Simulation summary

Sr$_{2}$Sb$_{2}$O$_{2}$Se$_{3}$ (space group C2/m, monoclinic) by OFR2 -> volume 23 Å³ per atom [measured: Sr2Sb2O2Se3 (P21/c): volume = 24.05 Å³/atom (295 K, diffraction)]
WCaO$_{4}$(010) (space group P2/c, monoclinic), film thickness 17.3 Å by HSE12+SOC -> ionization potential 8.4 eV
ε-InSe (space group P$\bar{6}$m2, hexagonal), Ti incorporated on the In sublattice (TiIn) (site 2 of 2), substituted fraction x = 1/16 by PBEsol+SOC -> net spin moment of the cell 0.961 μB, largest spin moment on one atom 0.747 μB, largest orbital moment on one atom, in size 0.026 μB
Fe$_{4}$Ti$_{3}$P$_{4}$ (space group Immm, orthorhombic), vanadium incorporated on the Ti sublattice (6-fold site), substituted fraction x = 1/9 by PBEsol -> substitution energy 1.3 eV
Ni$_{3}$Pt$_{2}$CoFe (space group P2/m, monoclinic) by v2-sregTM -> net moment 1.0 μB per atom
C (space group R$\bar{3}$m, rhombohedral), substitutional Ge dopant (GeC) (site 2 of 2), substituted fraction x = 1/52 by r2SCAN -> computed gap between filled and empty levels 0.000 eV
ZnCd$_{7}$Se$_{5}$Te$_{3}$ (space group P3m1, trigonal) by PBEsol -> computed gap between filled and empty levels 0.036 eV
Mg9InGa2 (space group P4/mmm), Si substituting for Ga, 1 in 8 by PET-MAD-S 1.6 (machine-learned potential) -> substitution energy 0.5 eV
TaNb2Co9 (space group R-3m) by MACE-MPA-0 (machine-learned potential) -> bulk modulus 232 GPa
ZrS$_{2}$Br$_{2}$ (space group P$\bar{1}$, triclinic), sheet, 4 ML by HSE06+D3(BJ) -> electron affinity 4.4 eV
La$_{3}$SeS$_{2}$ (space group P$\bar{3}$m1, trigonal), neutral interstitial La ($\mathrm{La_{i}}$), vs. pure elements, 24 atoms/cell by PBEsol -> defect formation energy 4.8 eV
Nb$_{2}$TiGe$_{2}$ (space group P4/mbm, tetragonal) by r2SCAN -> lattice constant a 6.782 Å, lattice constant c 3.567 Å, density 7.673 g/cm³, mean distance to the nearest neighbour 2.591 Å, mean distance from Ti to its 4 nearest neighbours 2.648 Å
LaNi4Si2 (space group I4/mcm), (101) surface, 10.3 Å film by r2SCAN -> surface energy 1.6 J/m²
Nb$_{2}$Cu$_{3}$O$_{8}$ (space group P$\bar{1}$, triclinic), Rh incorporated on the Nb sublattice (RhNb), substituted fraction x = 1/4 by r2SCAN (remark: not the ground state; doubtful) -> computed widest gap near the Fermi level 0.819 eV, computed gap between filled and empty levels 0.268 eV [measured: Nb2Cu3O8 (P-1): band gap = 2.5 eV (film, 145 nm, 295 K, UV-vis absorption edge)]
Ga$_{3}$In(100) (space group I4/mmm, tetragonal), film thickness 4.1 Å by HSE06 (remark: doubtful) -> work function 4.0 eV
In2GaPSb2 (space group P3m1), neutral Sb vacancy (next to 3 Ga and 1 In), 24-atom cell, from the pure elements by r2SCAN -> defect formation energy 3.0 eV